Computed values

Mn3 Pt1 (Pm-3m), biaxially strained by +1% in the (110) plane by PBEsol+SOC (remark: doubtful) → density of states within about 0.2 eV of the Fermi level 1.264 states/eV per atom, largest spin moment on one atom 0.662 μB, largest orbital moment on one atom, in size 0.036 μB; vs experiment: Mn3 Pt1 (Pm-3m): ordered moment 3 μB (for Mn, give or take 0.3, at 77 K, by neutron diffraction, on a powder)
Cu1 Pd2 Zn5 (I4/mmm) by r2SCAN → density of states within about 0.2 eV of the Fermi level 0.309 states/eV per atom
SrLaZnIn (F-43m) by HSE06 → density of states within about 0.2 eV of the Fermi level 0.440 states/eV per atom, mean Fermi velocity 4.670 10⁵ m/s
Pt2 Ta1 (Immm) by r2SCAN → density of states within about 0.2 eV of the Fermi level 0.498 states/eV per atom, mean Fermi velocity 6.323 10⁵ m/s, Drude plasma energy (mean over directions) 6.134 eV, resistivity times mean free path, ρλ (mean over directions) 9.307 10⁻¹⁶ Ω m²
S1 Ti3 (Cmcm) by PBEsol → density of states within about 0.2 eV of the Fermi level 0.752 states/eV per atom, shear modulus (Hill average) 75.74 GPa, Young's modulus (Hill average) 195.1 GPa, Poisson's ratio (Hill average) 0.288, longitudinal speed of sound in a polycrystal 7.121 km/s, transverse speed of sound in a polycrystal 3.888 km/s
Ag3 Al2 La1 (P6/mmm) by PBEsol → density of states within about 0.2 eV of the Fermi level 0.533 states/eV per atom, Drude plasma energy (mean over directions) 4.249 eV, Drude plasma energy (in the basal plane) 3.869 eV, Drude plasma energy (along c) 4.922 eV, resistivity times mean free path, ρλ (mean over directions) 14.51 10⁻¹⁶ Ω m², resistivity times mean free path, ρλ (in the basal plane) 16.72 10⁻¹⁶ Ω m²
Hf1 N3 Sc2 (P-3m1) by PBEsol+SOC → density of states within about 0.2 eV of the Fermi level 0.180 states/eV per atom
C1 Hf1 Te1 Zr1 (P63mc) by HSE06 → density of states within about 0.2 eV of the Fermi level 0.191 states/eV per atom
Nb5Ta2 (R-3m) by r2SCAN+rVV10 → density of states within about 0.2 eV of the Fermi level 1.374 states/eV per atom
hcp gold (P63/mmc), uniaxial strain ∥ [11-20]: +1%, transverse dimensions constant by r2SCAN → density of states within about 0.2 eV of the Fermi level 0.280 states/eV per atom, mean Fermi velocity 13.97 10⁵ m/s
Fe3GaAl2 (P4/mmm) by LDA → density of states within about 0.2 eV of the Fermi level 1.086 states/eV per atom, spin polarisation near the Fermi level -73.99 %, largest spin moment on one atom 0.853 μB
ThCr2Si2-type BaRh2As2 (I4/mmm) by optB86b-vdW → density of states within about 0.2 eV of the Fermi level 0.665 states/eV per atom
Y2ScIn2 (Immm) by PBEsol+SOC → density of states within about 0.2 eV of the Fermi level 1.118 states/eV per atom
Al4 Cu1 Ir2 Mo1 (P4mm) by r2SCAN+D3(BJ) → density of states within about 0.2 eV of the Fermi level 0.359 states/eV per atom, spin polarisation near the Fermi level 30.03 %, largest spin moment on one atom 0.741 μB
Ba2SrRuS6 (R-3) by r2SCAN (remark: not the ground state) → density of states within about 0.2 eV of the Fermi level 0.591 states/eV per atom, spin polarisation near the Fermi level -87.49 %, largest spin moment on one atom 1.743 μB
Ag1 Hf1 Ti1 (P4/nmm) by optB88-vdW → density of states within about 0.2 eV of the Fermi level 0.722 states/eV per atom